First-principles data

compound; symmetry; case; theory; remark; result; experimental value
trigonal Rb2AgRhH6; P-3m1, no. 164; (0001) in-plane biaxial strain of -4.5%; DFT (PBEsol); without LO-TO splitting; highest optical phonon frequency at Γ 1838 cm^-1; -
HfSi3C4; P-4m2; -; DFT (PBEsol); doubtful: the cell is unstable against strain in DFT; "second-order elastic constant C11 412.1 GPa; second-order elastic constant C12 41.17 GPa; second-order elastic constant C13 134.0 GPa; second-order elastic constant C33 335.8 GPa; second-order elastic constant C44 -24.25 GPa"; -
cubic ZrSi; Fm-3m, no. 225; -; HSE06 hybrid DFT; doubtful: it includes the strain energy of another functional's geometry; E_f -0.78 eV per atom; ZrSi (FeB type, Pnma): formation enthalpy = -37 kcal/mol (298 K)
monoclinic Rb4HClBr2; P2/m, no. 10; -2% uniaxial deformation along [001]; r²SCAN+D4; -; "strain energy per atom 0.672 meV atom⁻¹; uniaxial stress (tension positive) -0.286 GPa"; -
orthorhombic Sc2HfN3; Immm, no. 71; -; HSE06 hybrid DFT; -; V/N 11.3 Å^3/atom; -
Ga5AlN2P4; P3m1; -0.8% biaxial strain in the (11-20) plane; PET-OMat-S+D3(BJ) (machine-learned potential); -; V/N 17.0 Å^3/atom; -
tetragonal ScHfTaO6; P4_2nm, no. 102; +1.5% uniaxial deformation along [100]; HSE06 hybrid DFT; -; calculated energy gap 5.01 eV; -
tetragonal Y3Ru2Ga; P4/mmm, no. 123; -; r2SCAN meta-GGA; -; "phonon-induced electrical resistivity parallel to the basal plane at room temperature 9.902 micro-ohm cm; 300 K lattice-scattering resistivity along c 24.64 micro-ohm cm; total EPC strength λ 0.346; average distance an electron travels between collisions at room temperature 11.54 nm"; -
Ga3Ge; Fm-3m; -; PET-OMat-S (machine-learned potential); -; lowest optical-branch frequency at the BZ center (negative for an imaginary mode) 67.79 cm^-1; -
Mg3ZnO4; P-6m2; +3% uniaxial strain along [11-20]; r2SCAN meta-GGA; -; calculated energy gap 2.96 eV; -
tetragonal Al2Y; I4/mmm, no. 139; constrained to the Mg2Y lattice; DFT-LDA; -; "DOS within ~0.2 eV of EF 0.920 states/eV per atom; average electron speed at the Fermi level 5.176 10⁵ m/s"; -
orthorhombic Zr4ZnAg3In4; Imm2, no. 44; -; HSE06 hybrid DFT; -; V/N 20.4 Å^3/atom; -
triclinic AlGaNP; P1, no. 1; +2.25% uniaxial deformation along [100]; r2SCAN meta-GGA; -; "lattice parameter a 6.163 angstrom; unit cell dimension b 6.034 angstrom; c 6.163 angstrom; mass density 3.808 g/cm^3; average nearest-neighbor distance 2.051 angstrom; shortest P nearest-neighbour distance 2.250 angstrom"; -
monoclinic Pb6SeTe5; C2/m, no. 12; -; DFT (PBEsol); -; "lowest optical-branch frequency at the BZ center (negative for an imaginary mode) 26.47 cm^-1; isotropic average of the lattice thermal conductivity tensor at room temperature 1.258 W/m-K; average κL at room temperature (isotopically pure) 1.260 W/m-K"; -
tetragonal NbNi2Si3; P-4m2, no. 115; constrained to the VNi2Si3 lattice; HISS; without LO-TO splitting; highest optical phonon frequency at Γ 433 cm^-1; -
VMn2Ga; I4/mmm; -; DFT (PBEsol); doubtful; calculated energy gap 0.00 eV; -
tetragonal YZnSbO; P4/nmm, no. 129; -; evGW0@r²SCAN; -; calculated energy gap 0.94 eV; -
monoclinic PbHgBr2I2; C2/m, no. 12; -; LDA+U; -; V/N 33.3 Å^3/atom; -
trigonal TiTaGaC; P-3m1, no. 164; -; OFR2; -; V/N 13.8 Å^3/atom; -
rhombohedral NaIrSe2; R3m, no. 160; -; DFT-LDA; -; orientationally averaged effective hole mass (harmonic average) 0.952 m_0; -
tetragonal Ti3Mn2Fe; P4/mmm, no. 123; -; MACE-MPA-0 (machine-learned potential); -; lowest optical-branch frequency at the BZ center (negative for an imaginary mode) 114.7 cm^-1; -
rock-salt HfN; Fm-3m, no. 225; +1.6% uniaxial deformation along [111]; r2SCAN meta-GGA; doubtful: the differences between the cells may be largely numerical noise or rounding; isotropically averaged Drude plasma energy 9.196 eV; HfN (Fm-3m): plasma energy = 7.3 eV (film, 295 K, Drude-Lorentz fit to published optical spectra)
CuMo5; Cmmm; -; PET-OMat-S (machine-learned potential); -; V/N 15.3 Å^3/atom; -
tetragonal Ta2Co; I4/mcm, no. 140; (001) in-plane biaxial strain of -3%; HSE06 hybrid DFT; without LO-TO splitting; highest optical phonon frequency at Γ 317 cm^-1; -